First-principles data

We ran HSEsol+SOC on ordered SrRu2GeAs0.5P0.5 [#38] and found that its computed band gap is 0.0 eV.
We ran PET-OMat-S (machine-learned potential) on Ca3Mg2Cu2As4 [P-3m1] and found that its volume is 22 Å³/atom.
When SnGe3Si6 [R3m] is calculated with LDA, the formation energy is 0.1 eV/atom.
When Au2Cs3I [#71] ([001] axis strained uniaxially by -2%) is calculated with GGA-PBEsol, the lowest optical phonon at the zone centre (negative if imaginary) is 24.69 cm⁻¹.
When MoTa [#227] is calculated with GGA-PBEsol, the bulk modulus is 245 GPa.
When ordered In0.4Ga0.4Al0.2As [#119] is calculated with HLE17, the electron effective mass is 0.03 m_e.
We ran HSE06 on chalcopyrite copper gallium ditelluride [#122] ([001] axis strained uniaxially by +1.5%) and found that its lattice constant a is 6.032 Å, its lattice constant c is 12.21 Å, its density is 5.807 g/cm³, its mean distance to the nearest neighbour is 2.611 Å, its shortest distance from Te to its first shell of neighbours is 2.599 Å and its longest distance from Te to its first shell of neighbours is 2.647 Å. Measurements on unstrained CuGaTe2 (chalcopyrite, I-42d) find a density of 5.95 g/cm³ (298 K). Measurements on unstrained CuGaTe2 (I-42d) find a = 6.019, c = 11.931 Å (polycrystal, 99% dense, powder XRD).
When In4Al2AsBi5 [P3m1] is calculated with HSE06, the computed band gap is 0.0 eV.
When GaInBP3 [#8] is calculated with LDA, the hole mass (harmonic mean over directions) is 0.208 m_e.
We ran LDA on SnSi7 [P3m1] (+3.6% biaxial strain in the (0001) plane) and found that its density of states within about 0.2 eV of the Fermi level is 0.095 states/eV per atom, its energy relative to the unstrained cell is 31.03 meV/atom and its mean in-plane stress, positive in tension is 6.158 GPa.
We ran optPBE-vdW on ordered Rb0.5K0.5CuSe [#164] (remark: without LO-TO splitting) and found that its highest zone-center phonon is 167 cm-1.
We ran DD-r2SCANH on NbAu3Se2Te2 [#35] and found that its computed band gap is 1.6 eV.
We ran GGA-PBEsol on InTi2N [#166] (remark: doubtful: two programs disagree under PBEsol) and found that its Drude plasma energy (in the basal plane) is 3.243 eV, its resistivity times mean free path, ρλ (mean over directions) is 15.21 10⁻¹⁶ Ω m² and its resistivity times mean free path, ρλ (in the basal plane) is 15.43 10⁻¹⁶ Ω m².
We ran r2SCAN+D3(BJ) on δ-gallium monoselenide [#186] ([11-20] axis strained uniaxially by +1%) and found that its energy relative to the unstrained cell is 0.714 meV/atom and its uniaxial stress, positive in tension is 0.920 GPa.
We ran r²SCAN on AlCuCsF6 [#5] and found that its formation energy is -3.0 eV/atom.
We ran AM05 on Ga3La2C [#44] (remark: doubtful: it includes the strain energy of another functional's geometry) and found that its formation energy is -0.3 eV/atom.
We ran GGA-PBEsol on HfTa2W3 [Amm2] and found that its density of states within about 0.2 eV of the Fermi level is 0.874 states/eV per atom, its shear modulus (Hill average) is 81.30 GPa, its Young's modulus (Hill average) is 218.3 GPa, its Drude plasma energy (mean over directions) is 6.579 eV, its resistivity times mean free path, ρλ (mean over directions) is 6.963 10⁻¹⁶ Ω m² and its Poisson's ratio (Hill average) is 0.342.
We ran rVV10 on ZrTe2S [#11] and found that its density of states within about 0.2 eV of the Fermi level is 0.236 states/eV per atom, its shear modulus (Hill average) is 23.79 GPa, its Young's modulus (Hill average) is 59.49 GPa and its Poisson's ratio (Hill average) is 0.250.
When NaGaSe2 [I4/mcm] is calculated with WC, the volume is 23 Å³/atom.
When PbMgS2 [#12] is calculated with PET-OMAD-S (machine-learned potential) (remark: without LO-TO splitting), the highest zone-center phonon is 265 cm-1.
When PtS [P42/m] (-1.5% biaxial strain in the (001) plane) is calculated with HSE06, the computed smallest direct gap is 1.326 eV, the energy relative to the unstrained cell is 6.576 meV/atom and the mean in-plane stress, positive in tension is -4.178 GPa. When unstrained PtS (P42/mmc) is measured, the optical gap is 1.4 eV (at an unstated temperature, by diffuse reflectance).
We ran GGA-PBEsol on SnHfZn2O6 [#14] and found that its transverse speed of sound in a polycrystal is 3.300 km/s and its elastic Debye temperature is 491.9 K.
When Al3GaBP5 [#160] (biaxially strained by +1% in the (0001) plane) is calculated with GGA-PBEsol (remark: doubtful), the static dielectric constant is 11.
We ran r2SCAN+rVV10 on Al3Te2Se [#12] and found that its computed band gap is 0.0 eV.
We ran r²SCAN on ordered In0.5Ga0.25Al0.25P [#38] and found that its lowest optical phonon at the zone centre (negative if imaginary) is 58.67 cm⁻¹, its mean lattice thermal conductivity at 300 K is 37.36 W/(m K) and its mean lattice thermal conductivity at 300 K with a single isotope of each element is 37.78 W/(m K).
We ran HSE06 on Ag2CdGeTe4 [I-4] and found that its computed band gap is 0.8 eV.
When NbNaK2O8 [#121] is calculated with GGA-PBEsol, the elastic constant C44 is -1.80 GPa.
When CuCo2Ta [#123] is calculated with EAM (force field) (remark: doubtful: it relaxed to a cell whose proportions differ from the given one's by over 8%), the shear modulus (Hill average) is 75.14 GPa, the Young's modulus (Hill average) is 201.6 GPa, the elastic constant C11 is 261.3 GPa, the elastic constant C12 is 173.0 GPa, the elastic constant C13 is 188.7 GPa and the elastic constant C33 is 286.3 GPa.
When Co3Ag3Se5S [#8] is calculated with GGA-PBEsol, the volume is 19 Å³/atom.
When ZrNi2Si2 [I4/mmm] (-1.5% biaxial strain in the (110) plane) is calculated with r²SCAN, the density of states within about 0.2 eV of the Fermi level is 0.530 states/eV per atom, the energy relative to the unstrained cell is 6.410 meV/atom and the mean in-plane stress, positive in tension is -5.125 GPa.
When La6SbAs3Se2 [#5] is calculated with r²SCAN, the density of states within about 0.4 eV of the Fermi level is 0.352 states/eV per atom.
We ran LDA on PdAuPtSn2 [P3m1] and found that its density of states within about 0.2 eV of the Fermi level is 0.337 states/eV per atom.